compound & symmetry & method & cell volume per atom [Å3/atom] & expt. \\
\hline
trigonal BaAu2Te2 & P-3m1 & rev-vdW-DF2 & 31 & - \\
tetragonal PtCu2In & I-4m2 & AM05 & 15 & - \\
rhombohedral LaAgSSe & R-3m & DFT (r2SCAN) & 26 & - \\
monoclinic ruthenium monoaluminide & Pm & MACE-MPA-0 (machine-learned potential) & 14 & RuAl (Pm-3m): volume 13.39 Å³/atom (diffraction) \\